Simulation summary

crystal, symmetry, case, functional, remark, result, experiment
MoP, #187, -, PBE, -, lowest zone-center optical phonon frequency (negative if imaginary) 392.3 cm-1, -
Li2TaNbO6, #146, R3 atomic arrangement with 23% mixed pairs, r2SCAN, doubtful: it includes the strain energy of another functional's geometry, ΔH_f -2.7 eV atom⁻¹, -
Bi2SeTe2, -, 2D sheet, PBE, -, ionisation energy 5.4 eV, -
H2PbMoO6, R-3, -, HSE06@PBE, -, calculated E_g^dir 2.222 eV, -
LiSbO2, R-3m, -, SevenNet-l3i5+D3(BJ) (machine-learned potential), -, ΔH_f -1.4 eV atom⁻¹, -
Pb2FeBiO6, #123, same cell size and shape as Pb2FeNbO6, PBEsol, -, average DOS within approximately ±0.2 eV of the Fermi level 0.347 states/eV per atom; electron spin polarization in an energy window around E_F -59.55 %; largest local spin magnetic moment μ_spin 2.862 Bohr magnetons, -
Hf2IrAgSn2, #160, -1.6% uniaxial deformation along [1-100], PBE, doubtful, electron effective mass m* 0.45 m_e, -
KI, #194, under 1 GPa, PBE0, -, calculated E_g^dir 5.582 eV, "KI (rocksalt, Fm-3m) at ambient pressure: band gap = 6.0 eV"
SiWO5, #107, under 20 GPa, HSE06@PBE, -, calculated E_g^dir 3.940 eV, -
Sr3Ni2O5, #71, "under biaxial strain of +2.4% in the (100) plane, other dimensions fixed", PBE, -, average DOS within approximately ±0.2 eV of the Fermi level 0.534 states/eV per atom; electron spin polarization in an energy window around E_F -63.30 %; largest local spin magnetic moment μ_spin 0.351 Bohr magnetons; strain energy per atom 13.26 meV atom⁻¹; average in-plane stress (tensile positive) 6.048 GPa, -
Mg4GeSiO8, #156, -, MACE-MPA-0 (machine-learned potential), -, "C44 65.25 GPa; ν_VRH 0.273; speed of sound (longitudinal, polycrystalline) 7.264 km/s; isotropic aggregate V_S 4.056 km/s; elastic Debye temperature θ_D 602.4 K", -
Fe2Ni5, C2/m, -, SevenNet-l3i5 (machine-learned potential), -, lowest zone-center optical phonon frequency (negative if imaginary) 118.0 cm-1, -
YN, P63/mmc, started as wurtzite, PBE, -, volume 17 Å³/atom, YN (Fm-3m): volume = 14.65 Å³/atom (diffraction)
HfTi3N4, #187, -, PBEsol, "doubtful: the k-mesh, or the interpolation on it, may be too coarse", average DOS within approximately ±0.2 eV of the Fermi level 0.322 states/eV per atom, -
CsCl-type TiAl, -, -, LDA, -, volume 15 Å³/atom, -
Ga5C3N, #186, same cell size and shape as Al5C3N, PBE, -, calculated bandgap energy 0.5 eV, -
Cr2FeCoO6, #146, (11-20) plane strained biaxially by +1%, PBEsol, -, relative change in the (11-20) interplanar spacing -0.996 %, -
Ga3AlO6, #8, [100]–[010] shear strain: +4.5%, WC, -, m_h* (harmonic average over directions) 3.417 m_e, -
B1 HfC, -, (110) plane strained biaxially by -3%, MACE-MPA-0 (machine-learned potential), -, lowest zone-center optical phonon frequency (negative if imaginary) 403.7 cm-1, -
zuktamrurite (FeP2), -, "under biaxial strain of +4.5% in the (001) plane, other dimensions fixed", MACE-MPA-0 (machine-learned potential), -, lowest zone-center optical phonon frequency (negative if imaginary) 179.7 cm-1, -
La3YO6, #148, (0001) plane strained biaxially by -3%, PBE, -, a 9.861 Å; c 12.27 Å; mass density 5.801 g/cm³; ⟨d_NN⟩ 2.301 Å; shortest center-to-vertex distance in the O coordination polyhedron 2.269 Å; d_max from O to its first coordination shell 2.545 Å, -
La2ScAlO6, #123, -, LDA, -, volume 12 Å³/atom, -
ZrSnTe4, -, 2D sheet, r2SCAN, without LO-TO splitting, highest phonon wavenumber at q = 0 (without LO–TO splitting) 195 cm-1, -
CuAu-ordered Ga2SbAs, P-4m2, -, r2SCAN, -, a 4.175 Å; c 5.902 Å; mass density 5.425 g/cm³; ⟨d_NN⟩ 2.529 Å; shortest center-to-vertex distance in the As coordination polyhedron 2.499 Å; d_max from As to its first coordination shell 2.499 Å, -
Fe5Ni3, #65, -, PBE, doubtful, magnetic moment per atom 1.1 μ_B/atom, "Fe0.625Ni0.375 (alloy): saturation moment per atom = 1.914 μB (2 K, mean moment, mainly fcc)"
La2YAl3O9, P4/mmm, -, PBE, doubtful, m_h* (harmonic average over directions) 0.964 m_e, -
Zr3N, #167, -, PBEsol, -, volume 18 Å³/atom, -
AgBiPCl, -, "2D sheet, biaxial in-plane strain ε = -1%", r2SCAN, doubtful, conduction band minimum below the vacuum level 3.5 eV, -
V2O5, -, "2D sheet, uniaxial Δa/a_0 = -1.5%, with a the shortest lattice vector", r2SCAN, -, "strain energy per atom 1.141 meV atom⁻¹; in-plane uniaxial stress (+ tensile, − compressive) -0.839 N/m", -
Y8O8STe3, #123, under 8 GPa, PBE0@PBE, -, calculated bandgap energy 2.8 eV, -
BaSrRhO4, #107, -, PBE, doubtful, largest local spin magnetic moment μ_spin 0.649 Bohr magnetons, -
MgZn2O3, #8, -, LDA, -, volume 11 Å³/atom, -